{"formula": "table salt", "case": "(110)-oriented film, about 8 Å thick, with Ag for the outermost Na", "xc": "HSE06@PBE", "VBM depth below vacuum [eV]": 7.76}
{"formula": "AgBS2", "sg": "I-42d", "case": "Pb substituting for Ag, 25% Pb", "xc": "RPBE", "calculated maximum gap around the Fermi energy [eV]": 1.085, "calculated HOMO-LUMO energy gap ΔE_HL [eV]": 0.000}
{"formula": "In2TeS", "case": "2D sheet", "xc": "MS2", "conduction band minimum below the vacuum level [eV]": 3.52}
{"formula": "ZrSnTe", "sg": "P4/nmm, tetragonal", "case": "neutral Zr_i, 24-atom cell, from the pure elements", "xc": "DFT-PBE", "E_f [eV]": 3.94}
{"formula": "zinc-blende AlP", "sg": "F-43m", "case": "(110) surface, 7.7 Å film", "xc": "DFT (LDA)", "conduction band minimum below the vacuum level [eV]": 4.62}
{"formula": "BiCuSeO(1 0 0) slab", "sg": "P4/nmm, tetragonal", "case": "7.9 Å film", "xc": "DFT-PBE", "VBM depth below vacuum [eV]": 4.26}
{"formula": "Ba3SrO2I4", "sg": "Cm, monoclinic", "xc": "MACE-MPA-0 (machine-learned potential)", "polycrystalline shear wave velocity [km/s]": 1.347, "elastic-constant Debye temperature T_D [K]": 135.9}
{"formula": "TiNbSi4", "sg": "Amm2", "case": "neutral Nb-on-Si antisite (site 4 of 4), 30-atom cell, from the pure elements", "xc": "PET-OMAD-S (machine-learned potential)", "E_f [eV]": 1.60}
{"formula": "SrAgAs", "sg": "P6_3/mmc, hexagonal", "xc": "PET-OMat-S+D3(BJ) (machine-learned potential)", "mean atomic volume [Å³/atom]": 24.2, "observed": "volume = 24.55 Å³/atom (diffraction)"}
{"formula": "YIrCoSi2", "sg": "I-4m2, tetragonal", "xc": "DFT-PBE", "average DOS within approximately ±0.4 eV of the Fermi level [states/eV per atom]": 0.464}
{"formula": "MgZnSiGeO6", "sg": "R3, rhombohedral", "xc": "HSE06@PBE", "calculated bandgap [eV]": 5.56}
{"formula": "vacancy-ordered double perovskite cesium hexaiodoplatinate", "case": "neutral v_Cs, 36-atom cell", "xc": "DFT-r2SCAN", "highest spin moment of any atom [μ_B]": 0.029}
{"formula": "VNbSe4", "sg": "P2/m", "xc": "PBE+D3(BJ)", "average DOS within approximately ±0.2 eV of the Fermi level [states/eV per atom]": 0.544, "spin polarisation in the vicinity of the Fermi level [%]": 10.53, "highest spin moment of any atom [μ_B]": 0.913}
{"formula": "Al2AsN", "sg": "P-4m2, tetragonal", "xc": "DFT-PBEsol", "average DOS within approximately ±0.4 eV of the Fermi level [states/eV per atom]": 0.207}
{"formula": "YScInN3", "sg": "Imm2", "case": "(010) surface, 7.0 Å film", "xc": "DFT-r2SCAN", "conduction band minimum below the vacuum level [eV]": 2.35}
{"formula": "skippenite (Bi2Se2Te)", "case": "2D sheet, 1 layer", "xc": "r²SCAN+D3(BJ)", "conduction band minimum below the vacuum level [eV]": 4.63}